At the PBE level, GeSiN2O in No. 4 (+1.5% biaxial strain parallel to (100)) shows a strain energy of 3.804 meV/atom and an average of the two in-plane principal stresses (tension taken as positive) of 3.305 GPa.

At the HSEsol level, tritin tetranitride in No. 220 shows a theoretical direct gap E_g,dir of 1.269 eV. In the lab, Sn3N4 (γ, spinel, Fd-3m) shows a band gap of 1.55 eV.

According to LDA, ordered Na0.75Li0.25S in No. 164 (-2.4% biaxial strain parallel to (0001)) has a direction-averaged hole mass m_h (harmonic mean) of 1.330 m_e, a strain energy of 6.858 meV/atom and an average of the two in-plane principal stresses (tension taken as positive) of -2.485 GPa.

At the PBE level, a freestanding sheet of Bi2Sb4Se3Te6 (in-plane strain: +4%, biaxial) shows a strain energy of 21.59 meV/atom and an average in-plane stress (tensile positive) of 2.632 N/m.

At the PBEsol level, CaGa2ZrO6 in R32 shows a volume per atom of 10.7 Å³/atom.

At the PET-OMAD-S (machine-learned potential) level, PbZn3S4 in R3m (remark: without LO-TO splitting) shows a top zone-centre optical mode of 337 cm⁻¹.

According to rVV10, MoW2NbTe8 in No. 187 has a volume per atom of 27.0 Å³/atom.

At the PBE+U level, cubic perovskite lead(II) titanate (input space group Pmmm, No. 47) shows a volume per atom of 12.6 Å³/atom. Experiment gives PbTiO3 (P4mm) a volume of 12.67 Å³/atom (158 K, diffraction).

At the LDA level, AlTlNi6N2 in No. 123 shows a D(E) averaged from about 0.2 eV below to about 0.2 eV above E_F of 0.565 states/eV per atom.

At the PBE+D3(BJ) level, ordered ZnSe0.5Te0.5 in No. 156 (+3% [0001] uniaxial strain) shows a theoretical E_gap of 0.43 eV. When unstrained ZnSe0.5Te0.5 (alloy, F-43m) is measured, the band gap is 2.12 eV.

At the PBEsol level, PbSi5C6 in No. 157 shows a C13 of 57.82 GPa, a C33 of 491.0 GPa, a C44 of 126.4 GPa, a ν_H of 0.189, an aggregate compressional wave velocity V_P of 8.906 km/s and a S-wave velocity of the polycrystalline material of 5.514 km/s.

At the PBE level, Pb2SrTeO6 in No. 225 shows a lowest ω_opt(Γ) (< 0 if imaginary) of -188.9 cm⁻¹.

At the r2SCAN level, PbSnBa2O6 in No. 123 shows a formation energy from the elements of -2.17 eV/atom.

At the HSE06@PBE level, a freestanding sheet of indium(II) sulfide shows a theoretical E_gap of 2.77 eV.

At the PBE+U level, Mn2Ag7KO6 in No. 12 shows a largest atomic spin magnetic moment of 3.840 μB.

At the PET-OMat-S (machine-learned potential) level, B2 ZrRu in Pm-3m shows an aggregate compressional wave velocity V_P of 5.620 km/s, a S-wave velocity of the polycrystalline material of 2.977 km/s and an elastic-constant Debye temperature T_D of 381.6 K.

At the PBEsol level, M-type lutetium orthotantalate in No. 15 shows a lowest ω_opt(Γ) (< 0 if imaginary) of 103.4 cm⁻¹, an ε_∞ (isotropic average) of 4.852 and a static refractive index n(0) averaged over directions of 2.203. Experiment gives LuTaO4 (M'-type fergusonite, P2/a, P2/c) an electronic permittivity of 4.18 (ceramic, 300 K, infrared reflectivity fit).

At the r2SCAN level, ordered Zr0.25Hf0.75Si in No. 7 shows a formation energy from the elements of -0.89 eV/atom.

At the PBE level, Ga2AlNSb2 in I-4m2 (+1% biaxial strain in the (110) plane) shows a cell length a of 3.975 Å, a c-axis lattice parameter of 17.56 Å, a density of 5.076 g/cm^3, an average nearest-neighbor distance of 2.403 Å, a shortest Sb nearest-neighbour distance of 2.624 Å and a first-shell Sb bond distance (max.) of 2.667 Å.

At the r2SCAN level, AgCaAlAs2 in Pmmm (remark: doubtful: it includes the strain energy of another functional's geometry) shows a formation energy from the elements of -0.18 eV/atom.

According to LDA, rock salt zinc telluride has a C44 of 21.57 GPa, a ν_H of 0.324, an aggregate compressional wave velocity V_P of 3.849 km/s, a S-wave velocity of the polycrystalline material of 1.962 km/s and an elastic-constant Debye temperature T_D of 232.5 K. When ZnTe (F-43m) is measured, the Poisson's ratio is 0.31, the longitudinal speed of sound is 3.8 km/s (298 K) and the Debye temperature is 220 K (from elastic constants, from measured elastic constants).

At the PBEsol level, PbZrS in No. 129 (-3% biaxial strain parallel to (001)) shows a cell length a of 3.856 Å, a c-axis lattice parameter of 8.251 Å, a density of 8.948 g/cm^3, an average nearest-neighbor distance of 2.657 Å, a shortest S nearest-neighbour distance of 2.623 Å and a first-shell S bond distance (max.) of 2.802 Å.

At the GW (G₀W₀@PBE) level, 2H-carborundum in No. 186 (-1.5% [0001] uniaxial strain) shows a theoretical E_gap of 3.15 eV. Experimentally, unstrained SiC (2H, P63mc) has a band gap of 3.3 eV (indirect).

According to PBE, B2 RuAl in No. 221 (-3% [111] uniaxial strain) has a lowest ω_opt(Γ) (< 0 if imaginary) of 299.9 cm⁻¹.

At the PBEsol level, W3V2Ta in No. 65 shows a formation energy from the elements of -0.05 eV/atom.

At the rigid-ion Morse (force field) level, TiGe2O6 in No. 21 (pressurized to 7.5 GPa) shows a volume per atom of 16.7 Å³/atom.

According to PBEsol, post-perovskite calcium iridate (-0.8% biaxial strain parallel to (001)) has a cell length a of 3.151 Å, a cell length b of 9.602 Å, a c-axis lattice parameter of 7.291 Å, a density of 8.440 g/cm^3, an average nearest-neighbor distance of 2.059 Å and a shortest O nearest-neighbour distance of 1.966 Å. Experiment gives CaIrO3 (Cmcm) a = 3.135, b = 9.876, c = 7.295 Å (2 K, diffraction, on the paper's own axes).

At the PBEsol level, a freestanding sheet of plumbous oxide (lattice parameters set to SnO values) shows an average nearest-neighbor distance of 2.270 Å, an out-of-plane distance between the outermost atoms of 2.531 Å and an average distance from the Pb site to its 4 nearest neighbors of 2.270 Å.

According to PBEsol, AlFe2Ta in No. 225 (lattice parameters set to CrFe2Al values) has an average nearest-neighbor distance of 2.423 Å and an average distance from the Ta site to its 8 nearest neighbors of 2.423 Å.

According to HSE06@PBE, La2LuAlO6 in R3 has a theoretical direct gap E_g,dir of 6.726 eV.

At the PET-OMat-S (machine-learned potential) level, InAuCs2Cl6 in No. 31 (pressurized to 4 GPa) shows a volume per atom of 27.1 Å³/atom.

At the PBEsol level, antifluorite disodium selenide in No. 225 (-1% [001] uniaxial strain) shows a volume per atom of 25.8 Å³/atom. When unstrained Na2Se (Fm-3m) is measured, the volume is 26.31 Å³/atom (diffraction).